Simulation summary

r2SCAN predicts that BaPd5 (P6/mmm) has a volume of 19.3 A^3/atom.
r2SCAN gives MoNi3 (Pmmn) a volume of 11.5 A^3/atom. In the lab, MoNi3 (Pmmn) shows a volume of 11.90 Å³/atom (diffraction).
r2SCAN gives AuK3O2 (R-3c) a volume of 21.9 A^3/atom.
optB86b-vdW predicts that BrMgNa2Sb (P4/nmm) has a volume of 27.8 A^3/atom.
r2SCAN gives As2CsRu2 (I4/mmm) a volume of 24.4 A^3/atom.
r²SCAN+U gives Ba4Mn4MoO3(PO4)(P2O7)3 (P1) a volume of 13.6 A^3/atom.
r2SCAN predicts that CuOs15 (P-6m2) (ISPIN = 1) has a volume of 13.9 A^3/atom.
r2SCAN gives CdGe2Li4Se6Te (Cc) a volume of 25.3 A^3/atom.
r2SCAN gives Al10Ca3Te20Zn3 (P1) a volume of 31.5 A^3/atom.
optB86b-vdW predicts that K2PdTl2 (Cmce) has a volume of 32.9 A^3/atom.
r2SCAN predicts that Co16Fe7LiPSn7 (I4mm) has a volume of 12.8 A^3/atom.
HSE06 gives Zn4Se3S (P-43m) a volume of 22.3 A^3/atom.
r2SCAN gives F7RhSn (Pnna) a volume of 14.5 A^3/atom.
HSE06 predicts that BiInMg2O6 (R3) has a volume of 11.8 A^3/atom.
r²SCAN+rVV10 predicts that Mg4MoZn5Sn6As16 (P-4) has a volume of 25.5 A^3/atom.
r²SCAN0 predicts that Al7F24Pt (P-1) has a volume of 10.8 A^3/atom.
r2SCAN gives N9Ra2Zr6 (P-1) a volume of 15.5 A^3/atom.
r2SCAN gives Cs2La4O4Te3 (I4/mmm) a volume of 27.3 A^3/atom.
HSE06 gives Zn11Ni9Al2O22(OH)2 (C2/m) a volume of 9.4 A^3/atom.
r²SCAN+rVV10 gives HN2O2PRa2 (Pnma) a volume of 15.3 A^3/atom.
r²SCAN+D4 predicts that TaTe2 (R3m) has a volume of 28.0 A^3/atom. In experiments on TaTe2 (C2/m), the volume is 26.32 Å³/atom (diffraction).
r²SCAN+rVV10 predicts that Sr3Bi4O9 (P3) has a volume of 17.3 A^3/atom.
r2SCAN predicts that NiSb3Ti2Zr3 (P63/mcm) has a volume of 19.4 A^3/atom.
HSE06 gives Bi3O8Sb (P-1) a volume of 13.9 A^3/atom.
r2SCAN predicts that O26Sr27Te (Fm-3m) has a volume of 17.9 A^3/atom.
r2SCAN predicts that Tb2PtSn (P21/m) has a volume of 25.2 A^3/atom.
r2SCAN gives cubic O3SrZr (Pm-3m) a volume of 14.3 A^3/atom. As measured, O3SrZr (Pnma) has a volume of 13.79 Å³/atom (diffraction).
r2SCAN gives Co2Mn2PdSb2 (P-4m2) a volume of 16.3 A^3/atom.
HSE06 predicts that As3B4P (Pmn21) has a volume of 13.0 A^3/atom.
r2SCAN gives CsPt4U2 (Immm) a volume of 24.4 A^3/atom.
r2SCAN gives NiTa (R-3m) a volume of 13.9 A^3/atom.
r2SCAN gives Hf2N3Zn (R3m) a volume of 11.9 A^3/atom.